Computed values

Task: estimate the r2SCAN result for KRb2InCl6 [R-3] (constrained to the Cs2KInCl6 lattice).
Answer: lowest zone-center optical phonon frequency (negative if imaginary) 30.88 1/cm, ε_∞ (isotropic average) 2.449, orientationally averaged refractive index in the long-wavelength limit 1.565 and linear birefringence (e-ray index minus o-ray index) 0.011

Task: estimate the r²SCAN+D3(BJ) result for KB3S5 [P1] (under uniaxial strain of -1.2% in the [010] direction).
Answer: mean atomic volume 19.9 Å³ per atom

Task: estimate the GAM result for rock-salt RaSe [Fm-3m].
Answer: E_form -1.64 eV per atom

Q: What does PET-OMat-S (machine-learned potential) give for Al3NPAs [Imm2] ((001) biaxial strain, ε_∥ = -3%, ε_⊥ = 0)?
A: The strain energy per atom is 24.11 meV per atom and the average in-plane normal stress (+ tensile, − compressive) is -7.698 GPa.

Task: estimate the evGW@r²SCAN result for Cd3S2Te [Imm2].
Answer: calculated band gap E_g 1.77 eV

Q: What does HISS give for Na2GeBr3Cl [Amm2]?
A: The mean atomic volume is 29.1 Å³ per atom.

Task: estimate the HSE06 result for Sr2HfSnO6 [C2/m].
Answer: calculated direct gap E_g,dir 5.970 eV

Task: estimate the HSE06 result for ZrTiGe2O8 [Immm] (pressure: 5 GPa).
Answer: mean atomic volume 10.2 Å³ per atom

Task: estimate the rVV10 result for Cs2SnBr2Cl2I2 [Fmmm] (remark: doubtful: it includes the strain energy of another functional's geometry).
Answer: mixing enthalpy with respect to I4/mmm Cs2SnBr4I2 and I4/mmm Cs2SnCl4I2 4.172 meV per atom

Q: What does HSE06 give for Ag2ScAlO4 [P-3m1] (1 + 1 superlattice)?
A: The calculated band gap E_g is 2.98 eV.

Q: What does GFN1-xTB (tight binding) give for W2TiS5Te [Cm]?
A: The K_0 is 71 GPa.

Task: estimate the PET-OMat-S (machine-learned potential) result for Sc3GaSi2 [Immm].
Answer: mean atomic volume 18.9 Å³ per atom

Task: estimate the PET-OMAD-S (machine-learned potential) result for ZnTeO4 [P2/c] (on the lattice of ZnWO4).
Answer: lowest zone-center optical phonon frequency (negative if imaginary) 132.2 1/cm

Q: What does PBEsol give for VW [P4/nmm]?
A: The electrical resistivity at 300 K is 7.1 μΩ-cm.

Q: What does HSEsol give for ZrSn2S5Se [P3m1]?
A: The calculated direct gap E_g,dir is 1.979 eV.

Q: What does PBEsol give for CuAlSeTe [I212121]?
A: The mean atomic volume is 24.0 Å³ per atom.

Task: estimate the MS2 result for YRu2GaSi [I4mm].
Answer: E_form -0.61 eV per atom

Task: estimate the PET-MAD-S 1.6 (machine-learned potential) result for LuCuSn [P63mc].
Answer: lowest zone-center optical phonon frequency (negative if imaginary) 87.29 1/cm

Q: What does PBEsol give for InSn [C2/m]?
A: The cell parameter a is 5.764 Å, the cell parameter along the b axis is 3.315 Å, the c is 5.798 Å, the density is 7.433 g/cc, the mean distance to the closest neighbouring atom is 3.315 Å and the β (conventional cell) is 109.6 °.

Task: estimate the PBEsol+U result for LaAgOS [P4/nmm] (remark: doubtful: differences from other cells or methods may come from unequal k-meshes, smearings or other settings).
Answer: calculated band gap E_g 1.24 eV

Q: What does HSE06 give for fluorite-type CrO2 [Fm-3m]?
A: The E_form is -1.66 eV per atom.
Measurements on CrO2 (P42/mnm) find a formation enthalpy of -599 kJ/mol, or -2.07 eV/atom (298 K, thermochemical tables).

Task: estimate the HSE06 result for Y2BiO2 [I4/mmm].
Answer: calculated band gap E_g 0.00 eV
As measured, it has a band gap of 0 eV (a metal, no gap).

Task: estimate the LDA result for Ta4WN5 [P-6m2].
Answer: DOS within ~0.2 eV of E_F 0.242 states/eV per atom

Q: What does HSE06+D3(BJ) give for HfZrTiTeS5 [P1]?
A: The calculated band gap E_g is 0.76 eV.